NiW (No. 221), fixed NiMn cell by LDA (VWN) -> magnetic moment 0.00 Bohr magnetons per atom
C12H14MnN4O14 (No. 2), at p = 1 GPa by HSE06 -> magnetic moment 0.11 Bohr magnetons per atom
GdMn2Si2 (No. 139) by PBEsol -> magnetic moment 2.06 Bohr magnetons per atom; vs measured: saturation moment per atom 0.9 μB (tetragonal ThCr2Si2-type, 5 K, vibrating sample magnetometry)
TiCo4Pt (No. 216), biaxially strained by -1.5% in the (111) plane by LDA -> magnetic moment 0.76 Bohr magnetons per atom
CrAs2 (No. 34) by MN12-SX -> magnetic moment 0.00 Bohr magnetons per atom
VPt (No. 221), fixed TiPt cell by r²SCAN -> magnetic moment 1.41 Bohr magnetons per atom
CrAl (No. 227) by WC -> magnetic moment 0.00 Bohr magnetons per atom
MnCo2Pb (No. 225) by LDA -> magnetic moment 1.26 Bohr magnetons per atom
MnCoZn2 (No. 139) by mBEEF -> magnetic moment 1.23 Bohr magnetons per atom
VO2(R), +3.6% shear deformation between [110] and [001] by r²SCAN -> magnetic moment 0.33 Bohr magnetons per atom
FeRh4AuGa2 (No. 123), fixed FeRh4CuGa2 cell by PBEsol -> magnetic moment 0.59 Bohr magnetons per atom
Sb2RuFeO6 (No. 8), [100] axis strained by -4.5%, remaining dimensions unchanged by PBEsol -> magnetic moment 0.41 Bohr magnetons per atom
Cr2NiAu (P4/mmm) by HSE03 -> magnetic moment 0.21 Bohr magnetons per atom
LaMn2Sn2 (I4/mmm) by HSE06 -> magnetic moment 0.00 Bohr magnetons per atom
MnFePt2Ni4 (No. 25), biaxially strained by -0.8% in the (001) plane by r²SCAN -> magnetic moment 1.31 Bohr magnetons per atom
Mn3Cu2Ag3 (No. 71) by PBEsol -> magnetic moment 1.48 Bohr magnetons per atom
PbCrS2 (No. 129) by PBEsol -> magnetic moment 0.91 Bohr magnetons per atom
V3SnO8 (No. 3), biaxially strained by +0.75% in the (100) plane by HSE06 -> magnetic moment 0.25 Bohr magnetons per atom
Mn2Ir3Ge (No. 164), at p = 6 GPa by r2SCAN+rVV10 -> magnetic moment 1.50 Bohr magnetons per atom
MnFeCo3Pd3 (No. 99), fixed MnFeCo3Ni3 cell by PBEsol -> magnetic moment 1.02 Bohr magnetons per atom
Cs2MnBr4 (I4/mmm), on the lattice of Cs2MnCl4 by HISS -> magnetic moment 0.71 Bohr magnetons per atom
CoNi5Al2 (No. 139), fixed Ni5PtAl2 cell by r²SCAN -> magnetic moment 0.38 Bohr magnetons per atom
Ti2SiCrC4 (No. 156), fixed Ti2SiMoC4 cell by r²SCAN -> magnetic moment 0.25 Bohr magnetons per atom
Co3Sn2AgIn2 (No. 160), fixed Co3Ni2AgIn2 cell by r²SCAN -> magnetic moment 0.21 Bohr magnetons per atom